Computed values

Calculations on GaB<sub>5</sub>N<sub>6</sub> (P-62m) (-1.6% biaxial strain parallel to (11-20)) with rev-vdW-DF2 yield a reciprocal of the direction-averaged inverse hole effective mass of 0.967 m_0, a ΔE vs. the undeformed cell of 5.926 meV per atom and an average of the two in-plane principal stresses (tension taken as positive) of -6.050 GPa. With PBE+D3, we obtain for Sn<sub>2</sub>GeSi<sub>3</sub>N<sub>8</sub> (Pm) (ε_[001] = -2.4%, uniaxial) a reciprocal of the direction-averaged inverse hole effective mass of 1.520 m_0. With DFT (PBEsol), we obtain for Pb<sub>2</sub>ZrTiO<sub>6</sub> (I4mm) (+2% biaxial (001) strain at constant perpendicular cell length) a reciprocal of the direction-averaged inverse hole effective mass of 0.548 m_0, a ΔE vs. the undeformed cell of 10.28 meV per atom and an average of the two in-plane principal stresses (tension taken as positive) of 6.198 GPa. Calculations on BeZnS2 (R3m) (+2% biaxial strain in the (0001) plane) with DFT (LDA) yield a reciprocal of the direction-averaged inverse hole effective mass of 0.485 m_0. With DFT (PBEsol), we obtain for YTaO<sub>4</sub> (P2<sub>1</sub>) (-1% biaxial strain parallel to (001)) a reciprocal of the direction-averaged inverse hole effective mass of 1.786 m_0, a ΔE vs. the undeformed cell of 2.818 meV per atom and an average of the two in-plane principal stresses (tension taken as positive) of -3.674 GPa. Calculations on scheelite ZrGeO<sub>4</sub> (ε_[001] = +2.25%, uniaxial) with GLLB-SC (remark: doubtful) yield a reciprocal of the direction-averaged inverse hole effective mass of 1.760 m_0. With GFN1-xTB (tight binding), we obtain for h-BN (ε_[1-100] = -0.75%, uniaxial) (remark: doubtful) a reciprocal of the direction-averaged inverse hole effective mass of 1.245 m_0. Calculations on SiO<sub>2</sub> (P6<sub>4</sub>22) (+4.5% biaxial strain parallel to (0001)) with DFT (PBE) (remark: doubtful) yield a reciprocal of the direction-averaged inverse hole effective mass of 2.693 m_0. Calculations on SrAl<sub>2</sub>ZrO<sub>6</sub> (R32) (at a pressure of 8 GPa) with DFT (PBE) (remark: doubtful) yield a reciprocal of the direction-averaged inverse hole effective mass of 1.931 m_0. With DFT (PBEsol), we obtain for tetragonal PbTiO3 (P4mm) a reciprocal of the direction-averaged inverse hole effective mass of 0.469 m_0. With GLLB-SC, we obtain for GeSi3 (P2/m) (+1% uniaxial strain along [100], other dimensions held) a reciprocal of the direction-averaged inverse hole effective mass of 0.219 m_0. Calculations on Bi4S3Te3 (R3m) (+2% uniaxial strain along [1-100], other dimensions held) with PBE+D3(BJ) yield a reciprocal of the direction-averaged inverse hole effective mass of 0.504 m_0, a ΔE vs. the undeformed cell of 2.942 meV per atom and a stress along the uniaxial loading direction (positive for tension) of 1.625 GPa. Measurements on unstrained CdGa2S4 (I-4) find a hole mass of 0.59 m_e (single crystal, 10 K, analysis of measured exciton spectra). With DFT (r2SCAN), we obtain for CdGa<sub>2</sub>S<sub>4</sub> (Fd-3m) (ε_[001] = -2.4%, uniaxial) (remark: doubtful) a reciprocal of the direction-averaged inverse hole effective mass of 0.704 m_0. With DFT (PBEsol), we obtain for Y<sub>2</sub>AlInN<sub>4</sub> (R3m) a reciprocal of the direction-averaged inverse hole effective mass of 0.613 m_0, a G<sub>H</sub> of 94.18 GPa, a Young's modulus E in the Hill approximation of 241.2 GPa, a C11 of 316.3 GPa and a C12 of 134.1 GPa. Calculations on MgZnSiO4 (Imma) with DFT (r2SCAN) yield a reciprocal of the direction-averaged inverse hole effective mass of 1.137 m_0. Calculations on HfSiC<sub>2</sub> (P3m1) with DFT (PBEsol) yield a reciprocal of the direction-averaged inverse hole effective mass of 1.043 m_0, a G<sub>H</sub> of 42.97 GPa, a Young's modulus E in the Hill approximation of 119.2 GPa, a C11 of 301.8 GPa and a C12 of 99.92 GPa. Calculations on Pb2SeSO6 (Pm) with DFT (PBE) yield a reciprocal of the direction-averaged inverse hole effective mass of 2.043 m_0. With LAK, we obtain for Pb<sub>6</sub>SeTe<sub>5</sub> (P-3m1) (ε_[11-20] = -2%, uniaxial) (remark: doubtful) a reciprocal of the direction-averaged inverse hole effective mass of 0.137 m_0. Calculations on Zn<sub>6</sub>S<sub>3</sub>Te<sub>2</sub>Se (P31m) with DFT (PBE) yield a reciprocal of the direction-averaged inverse hole effective mass of 0.271 m_0, a G<sub>H</sub> of 26.61 GPa, a Young's modulus E in the Hill approximation of 68.76 GPa, a C11 of 91.76 GPa and a C12 of 39.35 GPa. Calculations on GaAl<sub>4</sub>Sb<sub>5</sub> (Cm) (+1.2% biaxial strain parallel to (100)) with DFT (PBE) yield a reciprocal of the direction-averaged inverse hole effective mass of 0.119 m_0, a ΔE vs. the undeformed cell of 2.669 meV per atom and an average of the two in-plane principal stresses (tension taken as positive) of 1.170 GPa. Calculations on HfSiO4 (F-43m) with DFT (r2SCAN) (remark: doubtful) yield a reciprocal of the direction-averaged inverse hole effective mass of 1.965 m_0. Calculations on La<sub>2</sub>PbHfO<sub>6</sub> (R-3) with DFT (r2SCAN) yield a reciprocal of the direction-averaged inverse hole effective mass of 0.969 m_0. In experiments on C (diamond, Fd-3m), the hole mass is 1.1 m_e (300 K). With DFT (PBE), we obtain for 4H diamond (C) a reciprocal of the direction-averaged inverse hole effective mass of 0.480 m_0. With DFT (LDA), we obtain for SnPbHf<sub>2</sub>O<sub>6</sub> (Amm2) a reciprocal of the direction-averaged inverse hole effective mass of 0.542 m_0. Calculations on MgO (R-3m) (+1.5% biaxial strain parallel to (0001)) with DFT (PBEsol) (remark: doubtful) yield a reciprocal of the direction-averaged inverse hole effective mass of 1.242 m_0. Calculations on Ba<sub>2</sub>CaCl<sub>6</sub> (I4/mmm) with DFT (PBE) yield a reciprocal of the direction-averaged inverse hole effective mass of 2.098 m_0. With DFT (PBEsol), we obtain for YInN2 (P3m1) (remark: doubtful) a reciprocal of the direction-averaged inverse hole effective mass of 2.058 m_0. With DFT (LDA), we obtain for tetragonal SrZrO3 (I4/mcm) a reciprocal of the direction-averaged inverse hole effective mass of 2.283 m_0. Calculations on TiSn<sub>2</sub>PtSe<sub>8</sub> (C2/m) with DFT (r2SCAN) (remark: doubtful: the gap is so narrow that the bands may be inverted) yield a reciprocal of the direction-averaged inverse hole effective mass of 0.534 m_0. Calculations on KCaZrBiO6 (F-43m) (on the lattice of KCaZrNbO6) with AM05 (remark: doubtful) yield a reciprocal of the direction-averaged inverse hole effective mass of 1.365 m_0. With PBE+D3(BJ), we obtain for Al<sub>5</sub>P<sub>2</sub>As<sub>3</sub> (R3m) a reciprocal of the direction-averaged inverse hole effective mass of 0.294 m_0, a G<sub>H</sub> of 44.24 GPa, a Young's modulus E in the Hill approximation of 111.6 GPa, a C11 of 145.8 GPa and a C12 of 48.77 GPa. With DFT (PBEsol), we obtain for WMoO6 (P21) (remark: doubtful: this method may have relaxed the cell to another structure than the given one) a reciprocal of the direction-averaged inverse hole effective mass of 1.676 m_0.